Calculated properties

Compound & Symmetry & System & lab value & Functional & Remark & Result \\
\hline
ScIr3B2 & P6/mmm & - & - & r2SCAN & - & volume 12.9 Å³ per atom \\
high-pressure hexagonal Li2CO3 & - & - & Li2CO3 (C2/c): volume = 9.74 Å³/atom (diffraction) & r2SCAN & - & volume 8.0 Å³ per atom \\
Br|Si1Ge3Si1|Br at +2% strain with 15×10¹² electrons per cm² & - & - & - & r2SCAN & - & Stark shift of the gap -46 meV; gate voltage 1.08 V; capacitance-equivalent thickness 1.68 nm \\
CsCaP & R-3m & - & - & r²SCAN+rVV10 & - & volume 36.5 Å³ per atom \\
Tb2Ni2Ir2As3 & I-4m2 & (001) surface & - & RPBE & - & adsorption energy of N by RPBE 0.66 eV \\
LiHf2Te3 & P63/mmc & (0001) surface, alternative slab cut & - & r²SCAN+rVV10 & - & surface energy 0.78 J/m² \\
Pr2O2Te & I4/mmm & - & - & the Hubbard-I limit (on PBEsol, with multiplets scaled to measurement) & - & f ion's valence in the Hubbard-I limit 3; energy to bring an electron from the filled bands into the f shell, in the Hubbard-I limit 4.8 eV \\
threefold-coordinated oxygen vacancy adjacent to Mg in HfO2 at Δμ(O) = −2 eV & - & - & - & VASP (HSE06 single points, Freysoldt) & Fermi level 2 eV below the conduction edge & formation energy 2.05 eV \\
tetragonal InTe & - & - & density = 6.29 g/cm³ (298 K) & r²SCAN+rVV10 & - & density 6.28 g/cm³; cohesive energy 2.95 eV/atom; states at Fermi level 0.02 per eV per atom \\
Mg3NF3 & Pm-3m & - & volume = 10.71 Å³/atom (diffraction) & r2SCAN & - & volume 10.7 Å³ per atom \\
BAs:Be (N_Be = 10^19.34 cm⁻³, T_growth = 875 °C, anion share = 0) & - & - & - & HSE (25% exact exchange, 33% in cubic BN) defect energies in mass action & an upper limit & log10 of the compensating charge per cm³ 12 \\
BaCu2MnO6 & R-3 & - & - & r²SCAN+U & the magnetic order is undecided & largest atomic moment 2.69 μB; magnetisation 0.09 T; lead of parallel spins over the best other order -46 meV per magnetic atom \\
Al2O3: α-Al2O3 with 1 Hf added, and 1 Al and 2 O removed, in charge state +1, structure d946ce & - & - & - & our DFT code (PBEsol) & - & energy from the start 0.28 eV \\
CaRuCdH6 & F-43m & - & - & r2SCAN & - & formation energy -0.38 eV per atom \\
EuThF6 & P-6m2 & U: 5, valence: 2 & - & r²SCAN+U, with Eu²⁺ and U = 5 eV & - & position of the highest filled 4f level by r2SCAN+U 4.6 eV; position of the lowest empty 4f level by r2SCAN+U 15.4 eV \\
LaAuC & C2/m & - & - & r²SCAN+rVV10 & - & formation energy -0.50 eV per atom \\
BaTiSi3O9 & P-6c2 & - & - & r2SCAN & - & calculated band gap 3.69 eV \\
Si:Tl ([Tl] = 10^15.3 cm⁻³) grown at 1100 °C & - & - & - & VASP (PBEsol with hybrid band edges) & - & log10 of the holes per cm³ 15.27; acceptor level 0.143 eV; log10 of the compensating charge per cm³ 12.22; supersaturation 0.231 eV \\
Pt2Te3 & Pmmn & - & Pt2Te3 (R-3m): volume = 23.54 Å³/atom (diffraction) & r²SCAN+D4 & - & volume 28.7 Å³ per atom \\
EuNiIn2 & Cmcm & - & - & r2SCAN & - & formation energy -0.46 eV per atom \\
SrCuSb & P63/mmc & (10-13) surface & - & r²SCAN+rVV10 & - & surface energy 0.97 J/m² \\
RhIn2 & Fddd & - & - & r2SCAN & - & formation energy -0.42 eV per atom \\
Zr3AlN & Cmcm & interstitial He & - & r2SCAN & - & binding energy of one added He atom -2.63 eV; volume that one added He atom takes up 4.1 Å³; change of the cell's net moment with one He atom added 0.00 μB \\
BaPd2 & P6/mmm & (10-12) surface & - & PBE & - & surface energy 0.83 J/m² \\
B2SeS & P3m1 & - & - & optB88-vdW & - & barrier to sliding 0.86 meV/Å²; barrier to sliding, at the harder gap if there are two 1.14 meV/Å² \\
SrTaN2 & R-3m & - & - & PBE & - & net magnetic moment 0.00 μB per atom \\
Ni2IrZn2 & C2/m & (112) surface & - & r2SCAN & on (112), next to Ir and Ni & energy of CH4's fragments side by side in r2SCAN -0.21 eV \\
germanium in the (001) face of silicon at +2 percent strain with the arsenic chemical potential set to Δμ = −0.1 eV & - & - & - & r2SCAN & - & surface energy 0.589 J/m²; clearing potential -0.917 eV; mean surface stress 1.98 N/m; distance to a phase boundary 0.79 eV; segregation energy -0.0231 eV \\
NdInTe3 & Cmcm & - & NdInTe3 (hexagonal): density = 7.12 g/cm³ (X-ray density) & r2SCAN & - & density 6.70 g/cm³; energy above competing phases 57 meV/atom; states at Fermi level 0.01 per eV per atom \\
NaAgSc2O4 & R-3m & - & - & r2SCAN & - & calculated band gap 2.72 eV \\
NaNb2O4 & Pmm2 & - & - & r2SCAN & - & formation energy -2.56 eV per atom \\
Li11Ta3O12F2 & C2/m & - & - & HSE06 & - & calculated band gap 5.25 eV \\